KZnBi intermetallic [P6_3/mmc] / DFT (r2SCAN) / volume: 33.6 Å³ per atom
DyH3O3 [P6_3/m] / DFT (r2SCAN) / formation energy: -2.00 eV per atom
BaTcO3 [Pm-3m] / DFT (r2SCAN) / largest atomic moment: 1.49 μB / magnetisation: 0.00 T / lead of parallel spins over the best other order: -413 meV per magnetic atom
CuFeF6 [R-3], start: HSE06 / spin-polarised G0W0@HSE06 (with PBE+U's spin-orbit coupling added) / band gap by G0W0 from HSE06 with spin-orbit coupling: 4.41 eV / splitting of the conduction edge between the spins by G0W0 from HSE06 with spin-orbit coupling: 2.48 eV / margin from the conduction edge up to the lowest empty d level by G0W0 from HSE06 with spin-orbit coupling: 0.00 eV
NaBiNi2O6 [P312] / DFT (r2SCAN) / largest atomic moment: 1.56 μB / magnetisation: 0.00 T / lead of parallel spins over the best other order: -4 meV per magnetic atom
potassium strontium tin chloride KSr3SnCl3 [Pm-3m] / HSEsol / net magnetic moment: 0.00 μB per atom
manganese nickel arsenide MnNiAs [P6_3mc] / DFT-PBE / density: 7.15 g/cm³ / energy above competing phases: 47 meV/atom / cohesive energy: 4.07 eV/atom / states at Fermi level: 0.22 per eV per atom
CuAu-ordered CuGaSe2 / hybrid DFT (HSE06) / formation energy: -0.62 eV per atom [experimental value: CuGaSe2 (I-42d): formation enthalpy = -316.6 kJ/mol]
rubidium strontium tantalum oxide Rb2SrTa2O7 [I4/mmm] / DFT (r2SCAN) / bulk modulus: 97 GPa
tin selenide SnSe2 [R-3m] / r2SCAN+rVV10 / formation energy: -0.44 eV per atom [experimental value: SnSe2 (P-3m1): formation enthalpy = -0.4308 eV/atom (298 K)]
BaYb2F6 [P-62m] / PBE0 / net magnetic moment: 0.00 μB per atom
potassium silver phosphide K2AgP [Cmcm] / HSEsol / net magnetic moment: 0.00 μB per atom
Hf9Re4Fe [P63/mmc] / DFT (r2SCAN) / formation energy: -0.28 eV per atom
Y4AuHg3 intermetallic [P4/mmm] / DFT (r2SCAN) / bulk modulus: 78 GPa
MgCd2Bi2 intermetallic [P-3m1] / DFT (r2SCAN) / formation energy: -0.07 eV per atom
hafnium tantalum iridium carbide Hf3Ta2Ir3C [P6_3/mcm] / DFT (r2SCAN) / volume: 16.3 Å³ per atom
L12 GeMn3 / r2SCAN, by a search for non-collinear orders / net moment with spins free to turn: 3.68 μB per formula unit
BiLuO8SiW [I-4] / a learned potential, on a structure that the potential relaxed and DFT didn't / volume by a learned potential, on a structure that it relaxed and DFT didn't: 11.67 Å³ per atom / formation energy by a learned potential, on a structure that it relaxed and DFT didn't: -2.639 eV per atom / energy above rivals by a learned potential, on a structure that it relaxed and DFT didn't: 65 meV per atom
KAlSn5 [Cmc21] / DFT-PBE / density: 4.78 g/cm³ / energy above competing phases: 8 meV/atom / cohesive energy: 2.99 eV/atom / states at Fermi level: 0.03 per eV per atom
ε-NNb / DFT-PBE / net magnetic moment: 0.00 μB per atom
BBrEu2O3 [P-3m1] / DFT-PBE / largest atomic moment: 6.78 μB / magnetisation: 1.28 T / size of the spin polarisation at Fermi level: 97 % / lead of parallel spins over the best other order: 1 meV per magnetic atom
NaRa2IO6 [Fm-3m] / DFT (r2SCAN) / formation energy: -1.97 eV per atom
lanthanum tungsten nitride LaWN3 [Pna2_1] / DFT (r2SCAN) / density: 9.35 g/cm³ / energy above competing phases: 6 meV/atom / cohesive energy: 6.47 eV/atom
lithium palladium molybdenum fluoride LiPdMoF6 [P4_2nm] / r2SCAN+U / net magnetic moment: 0.11 μB per atom
NSi3Th5 [P6_3/mcm], compare: mixture / DFT (LDA) / volume in LDA: 22.51 Å³ per atom / formation energy in LDA: -0.883 eV per atom
zirconium titanium aluminum silicide Zr2TiAl4Si3 [Cmmm] / DFT-PBE / density: 4.20 g/cm³ / cohesive energy: 5.03 eV/atom / states at Fermi level: 0.41 per eV per atom
CsF3 [Pnnm] / B3LYP / formation energy: -1.46 eV per atom
Hf4Rh7Ga6 intermetallic [Im-3m] / DFT (r2SCAN) / net magnetic moment: 0.00 μB per atom
GeI3Rb [P2_12_12_1] / r2SCAN+rVV10 / volume: 38.2 Å³ per atom [experimental value: GeI3Rb (Pm-3m): volume = 43.07 Å³/atom (diffraction)]
Cr4Be3 [P6/mmm] / DFT-PBE / volume: 9.9 Å³ per atom
AgNO2 [Imm2] / optB86b-vdW / net magnetic moment: 0.00 μB per atom
ClFeO [I4_1md] / r2SCAN+U / density: 3.69 g/cm³ [experimental value: ClFeO (Pmmn): density = 3.606 g/cm³ (single crystal, X-ray density)]